Computed values

When a Ti-on-Sc substitution in ordered Sc0.8In0.2N (space group I4/m) (1/12 substitution) is calculated with DFT-PBE (remark: doubtful), the total spin magnetic moment of the cell is 0.141 μB and the largest on-site spin moment is 0.031 μB.
When the (11-20) surface of GaAlO3 (space group R-3) (9.8 Å film) is calculated with DFT-PBE (remark: doubtful: it includes the strain energy of another functional's geometry), the surface energy γ is 1.72 J/m2.
When WSiO4 (space group Cmmm) is calculated with DFT-PBEsol, the lattice parameter a is 6.364 angstrom, the b is 6.602 angstrom, the cell parameter along the c axis is 2.680 angstrom, the density is 8.139 g/cm³, the ⟨d_NN⟩ is 1.813 angstrom and the average distance between W and its 6 nearest neighbours is 2.023 angstrom.
When a neutral Se vacancy in Sn2GeSe6 (space group P-31m) (27-atom cell, from the pure elements) is calculated with PET-MAD-S 1.6+D3(BJ) (machine-learned potential), the defect formation enthalpy ΔH_f is 1.07 eV.
We ran DFT (r2SCAN) on ordered Sn0.2Si0.6Ge0.2C (space group C2221) and found that its CBM effective mass is 0.36 mₑ.
When ordered Sn0.5Si0.25Ge0.25O2 (space group P1) is calculated with DFT-PBEsol, the CBM effective mass is 0.54 mₑ.
When ordered Hf0.25Ti0.25Zr0.5O2 (space group C222) is calculated with DFT-PBEsol, the formation energy per atom is -3.44 eV per atom.
When Pb substituting for Ga (site 2 of 2) in In3Ga2AlP6 (space group Cm) (1 in 6) is calculated with DFT (r2SCAN) (remark: doubtful), the total spin magnetic moment of the cell is 0.498 μB and the largest on-site spin moment is 0.058 μB.
We ran HSE06@PBE on the ZnHgCdTe3(010) surface (space group Imm2) (9.2 Å thick film) and found that its ionization energy is 5.55 eV.
When NiPtRu2 (space group P4mm) is calculated with DFT (r2SCAN), the density of states within about 0.2 eV of the Fermi energy is 1.206 states/eV per atom and the Fermi-surface average of v_F is 3.842 10⁵ m/s.
When ordered Sn0.5Ge0.5Se (space group Pmc21) is calculated with DFT (LDA), the calculated bandgap energy is 0.53 eV.
When the (001) surface of Ru2GeSi (space group P21) (4.8 Å film) is calculated with DFT (LDA) (remark: doubtful: it includes the strain energy of another functional's geometry), the surface energy γ is 2.43 J/m2.
We ran DFT (r2SCAN) on a neutral Ni vacancy (site 2 of 2) in NiKPS4 (space group P42/mnm) (calculated in a cell of 28 atoms) and found that its mean outward relaxation of the nearest neighbours around the defect is 0.227 angstrom and its max. displacement of host atoms is 0.230 angstrom.
We ran DFT (LDA) on TaKS3 (space group R3m) and found that its calculated bandgap energy is 0.18 eV.
We ran DFT-PBE on a N-on-O substitution (site 1 of 8) in Cr3MoO8 (space group Pm) (dopant: N, 6.25%) (remark: doubtful: the cells may differ in a second way, such as a distortion that only some of them made, so their differences needn't come from the stated change) and found that its lattice parameter a is 4.879 angstrom, its b is 2.905 angstrom, its cell parameter along the c axis is 9.413 angstrom, its average of the 3 shortest interatomic distances from the doping site is 1.858 angstrom and its ΔV_atom/V_atom is -0.579 %.
We ran DFT-PBEsol on CuAu-I-type MnPt (remark: not the ground state) and found that its volume per atom is 14.5 Å^3/atom. In experiments on it, the volume is 14.66 Å³/atom (diffraction).
We ran DFT (r2SCAN) on ordered GaAl0.5In0.5O3 (space group R3) (remark: doubtful: it includes the strain energy of another functional's geometry) and found that its mixing enthalpy with respect to R-3 GaAlO3 and R-3 GaInO3 is 29.86 meV per atom.
When an I-on-Te substitution (site 4 of 4) in MoSTe (space group P3m1) (dopant: I, 8.33%) is calculated with DFT (LDA), the density of states within about 0.4 eV of the Fermi energy is 0.180 states/eV per atom.
When TaVSr2O6 (space group P4/mmm) is calculated with DFT-PBEsol, the density of states within about 0.4 eV of the Fermi energy is 0.239 states/eV per atom, the spin polarization near the Fermi level is 63.94 % and the largest on-site spin moment is 1.343 μB.
We ran SevenNet-l3i5 (machine-learned potential) on a neutral O vacancy (next to 1 Hf and 1 Zr) in ordered Hf0.25Zr0.75O2 (space group I-42m) (24-atom supercell, elemental reference states) and found that its defect formation enthalpy ΔH_f is 5.99 eV.
We ran DFT-PBEsol on an Au-on-Co substitution in cobalt disilicide (space group R-3m) ((111)-oriented, in-plane biaxial strain of -1%, 1 of 8 sites doped) and found that its lattice parameter a is 3.719 angstrom, its cell parameter along the c axis is 9.502 angstrom, its average of the 8 shortest interatomic distances from the doping site is 2.478 angstrom and its ΔV_atom/V_atom is 2.401 %.
When an Au-on-Cd substitution (next to 1 S and 3 Se) in ordered Cd0.5Zn0.5S0.75Se0.25 (space group P3m1) (1/8 substitution) is calculated with PBE+D3 (remark: doubtful: the moment doesn't fit the electron count, so bands are partly filled on this k-mesh), the calculated largest E_g near the Fermi energy is 0.499 eV and the calculated energy of the lowest unoccupied state relative to the highest occupied state is 0.000 eV.
We ran DFT-PBEsol on a neutral Cd vacancy in ZnCdSiO4 (space group I212121) (calculated in a cell of 28 atoms) and found that its total spin magnetic moment of the cell is 2 μB and its largest on-site spin moment is 0.196 μB.
When ordered PbMo0.5W0.5O4 (space group I-4) is calculated with DFT (LDA), the formation energy per atom is -2.16 eV per atom.